First-principles data

When Fe3Ni5Pt8 in Amm2 is calculated with PET-OMat-S (machine-learned potential), the average volume per atom is 13.2 Å^3/atom.

In experiments on GeBi2Te4 (R-3m), the volume is 29.61 Å³/atom (diffraction). When tetragonal GeBi2Te4 in I-4m2 is calculated with PET-MAD-S 1.6 (machine-learned potential), the average volume per atom is 33.7 Å^3/atom.

We ran DFT (PBE) on triclinic Al2TaNbN4O2 in P1 (-1% biaxial strain parallel to (001)) and found that its lattice parameter a is 5.397 Å, its b-axis length is 5.775 Å, its cell length c is 5.886 Å, its calculated density is 4.213 g/cm3, its nearest-neighbor distance averaged over all atoms is 1.832 Å and its distance from aluminum to the closest atom in its first coordination shell is 1.767 Å.

When cubic caesium manganese fluoride (CsMnF3) in Pm-3m (at the lattice parameters of RbMnF3) is calculated with PET-OMat-S (machine-learned potential), the Voigt–Reuss–Hill shear modulus is 34.14 GPa, the polycrystalline Young's modulus (Hill) is 89.17 GPa, the Poisson's ratio (Voigt–Reuss–Hill average) is 0.306, the longitudinal acoustic velocity (polycrystalline average) is 4.906 km/s, the transverse acoustic velocity v_T in polycrystalline form is 2.595 km/s and the Debye temperature from elastic wave velocities is 342.4 K.

When A15 Ta3Si in Pm-3n is calculated with DFT (PBEsol) (remark: doubtful), the Voigt–Reuss–Hill shear modulus is 85.93 GPa, the polycrystalline Young's modulus (Hill) is 226.9 GPa, the second-order elastic constant C11 is 376.9 GPa, the second-order elastic constant C12 is 127.6 GPa, the Poisson's ratio (Voigt–Reuss–Hill average) is 0.321 and the longitudinal acoustic velocity (polycrystalline average) is 4.731 km/s.

We ran DFT (PBEsol) on La-123 (LaBCO) (+1.6% biaxial strain parallel to (001)) (remark: doubtful) and found that its electronic density of states near the Fermi level (within about 0.4 eV) is 0.385 states/eV per atom.

We ran PET-MAD-S 1.6 (machine-learned potential) on HfMoNb2N4 in Pmm2 and found that its Voigt–Reuss–Hill shear modulus is 182.5 GPa, its polycrystalline Young's modulus (Hill) is 439.1 GPa, its Poisson's ratio (Voigt–Reuss–Hill average) is 0.203, its longitudinal acoustic velocity (polycrystalline average) is 6.985 km/s, its transverse acoustic velocity v_T in polycrystalline form is 4.265 km/s and its Debye temperature from elastic wave velocities is 636.7 K.

We ran DFT (PBE) on orthorhombic Ti2SiGe3 in C222 and found that its average volume per atom is 15.8 Å^3/atom.

When BiNbTe2 in P-3m1 is calculated with DFT (PBE), the lattice parameter a is 3.585 Å, the cell length c is 10.18 Å, the calculated density is 8.162 g/cm3 and the nearest-neighbor distance averaged over all atoms is 3.001 Å.

We ran MACE-MPA-0 (machine-learned potential) on Zr3Ti4N7 in R3m and found that its average volume per atom is 10.7 Å^3/atom.

We ran PBE+U on rhombohedral RbMn2O3 (rubidium manganese oxide) in R-3m and found that its largest single-site spin moment (m_max) is 4.600 μ_B.

When rhombohedral HfSi4CGe4 in R3m (P = 5 GPa) is calculated with AM05, the average volume per atom is 17.7 Å^3/atom.